DFT results

[r2SCAN] hcp lithium (P63/mmc): mean atomic volume = 21.0 A^3/atom [expt.: volume = 21.34 Å³/atom (78 K, diffraction)]
[PBEsol] Th2O2SeS (P4mm): mean atomic volume = 18.0 A^3/atom
[PET-OMat-S (machine-learned potential)] Cd2SrSb2 (P-3m1): mean atomic volume = 31.5 A^3/atom [expt.: volume = 30.04 Å³/atom (diffraction)]
[PBEsol] ordered Sn0.375Si0.625 (Amm2): mean atomic volume = 24.9 A^3/atom